Crystal, Space group, System, Theory, Theoretical VBM–CBM gap [eV], expt.
Ca2ZrRuO6, "I4/m, No. 87", -, r²SCAN, 0.00, -
K4ZnCd3O6, "P1, No. 1", -, GGA-PBE, 0.84, -
Ni2Cu5, C2/m, "(100) surface, 8.2 Å film", WC, 0.00, -
NiSi2, Fm-3m, "(111) surface, 18.7 Å film", optB88-vdW, 0.00, -
In4AsSb2P, "Pm, No. 6", -, DFT-LDA, 0.00, -
HfSiO4, Cmmm, -, HSE06@PBE, 3.78, HfSiO4 (amorphous): band gap = 6.0 eV
Sb2Se3, "Pnma, No. 62", "2D form, 2 monolayers", PBE+D4, 0.76, "bulk Sb2Se3 (orthorhombic, Pnma): band gap = 1.2 eV"
ZrTiO4, Pmma, "(100) surface, 3.9 Å film", HSE, 4.55, "bulk ZrTiO4 (alloy, Pbcn): band gap = 3.65 eV (diffuse reflectance at room temperature)"